Simulation summary

r²SCAN+SOC run on Hf3TaPt4Si4 in Pm, #6 finished: calculated band gap = 0.00 eV
DFT (LDA) run on ordered SnS1.5Se0.5 in Cm, #8 finished: calculated band gap = 0.95 eV
HISS run on Pd2TeSe6 in P-31m, (0001) surface, 9.7 Å film finished: calculated band gap = 0.00 eV
HSE06+D3 run on hafnium disulfide (HfS2) in R-3m, #166, atomically thin sheet, 2 layers finished: calculated band gap = 1.99 eV; vs expt.: bulk HfS2 (1T octahedral layered, P-3m1): band gap 1.96 eV
DFT-HSE06 run on Mg5HfAg4 in P4/mmm, #123 finished: calculated band gap = 0.00 eV
DFT-HSE06 run on PbI2 in P3m1, sheet, 1 layer finished: calculated band gap = 3.30 eV; vs expt.: PbI2 (R-3m): band gap 2.8 eV (film, 2 layers, scanning tunnelling spectroscopy)
GAM run on Ba4CuAgAu2O8 in I4/mmm, #139 finished: calculated band gap = 0.00 eV
r²SCAN-L run on InAlGa3BP6 in Cm finished: calculated band gap = 0.80 eV
DFT-PBEsol run on copper bismuth oxide (Bi2CuO4) in I4/mmm, #139, (100) facet, 9.8 Å film finished: calculated band gap = 0.00 eV; vs expt.: bulk Bi2CuO4 (P4/ncc): band gap 1.7 eV
DFT-PBEsol run on Sc6ZnTe2 (10-10) in P-62m, #189, 6.7 Å film finished: calculated band gap = 0.00 eV
DFT (LDA) run on IrB3 (11-20) in P6_3/mmc, #194, 7.3 Å film finished: calculated band gap = 0.00 eV
N12-SX run on MgCd2HgTe4 (11-20) in P3m1, #156, 11.5 Å film finished: calculated band gap = 1.96 eV
DFT-HSE06 run on Pd5Ag, (010)-cut slab, about 12 Å thick, with Au for the outermost Pd finished: calculated band gap = 0.00 eV
r²SCAN+D3(BJ) run on SnHgSe2 in R3m, #160, atomically thin sheet, 1 layer finished: calculated band gap = 0.53 eV
HISS run on Ti5Ru3 (110) in P4/mmm, #123, 6.5 Å film finished: calculated band gap = 0.00 eV
DFT-PBEsol run on Fe2Co2Ge, (0001)-cut slab, about 12 Å thick (on the ordered crystal's own axes), with Mn for the outermost Fe finished: calculated band gap = 0.00 eV
DFT-r2SCAN run on Y5CuIn4 in P4/mmm, (110) surface, 9.9 Å film finished: calculated band gap = 0.00 eV
DFT-HSE06 run on RaCa2As2 (10-11) in P-3m1, #164, 11.2 Å film finished: calculated band gap = 1.84 eV
DFT-r2SCAN run on Zr5C2N3 (110) in I4/mmm, #139, 4.6 Å film finished: calculated band gap = 0.00 eV
DFT-HSE06 run on monoclinic Lu2O3 in C2/m finished: calculated band gap = 5.69 eV; vs expt.: Lu2O3 (cubic, Ia-3): band gap 5.8 eV
DFT (LDA) run on FeNiCu2 in P4mm finished: calculated band gap = 0.00 eV
DFT-HSE06 run on Ru3Co3Ni2Al4 in P2/m, #10 finished: calculated band gap = 0.00 eV
HISS run on Sc3Pt3CuGe2 in P-62m finished: calculated band gap = 0.00 eV
DFT-HSE06 run on NaAg2Bi3ZrS8 in C2/m finished: calculated band gap = 1.59 eV
DFT-HSE06 run on K4Pd2TeSe3 in Cm, #8 finished: calculated band gap = 1.87 eV
DFT-r2SCAN run on Ti2InN in P63/mmc, (11-20) surface, 6.1 Å film finished: calculated band gap = 0.00 eV; vs expt.: bulk Ti2InN (Cr2AlC type, P63/mmc): band gap 0 eV (a metal, no gap)
r²SCAN-L run on Zr3GaN in Cmcm, #63 finished: calculated band gap = 0.00 eV
DFT-HSE06 run on Au2Cu2SnSb (100) in I4mm, #107, 8.3 Å film finished: calculated band gap = 0.00 eV
DFT-HSE06 run on ordered CdS0.2Te0.8 in I4/m, #87 finished: calculated band gap = 0.00 eV
DFT-PBEsol run on BaAg3Sn (100) in I4mm, #107, 7.4 Å film finished: calculated band gap = 0.00 eV
DFT-HSE06 run on YScAl2N4 (11-20) in R3m, #160, 4.7 Å film finished: calculated band gap = 2.04 eV
DFT-HSE06 run on CaLaPTe (11-20) in R3m, #160, 15.1 Å film finished: calculated band gap = 1.32 eV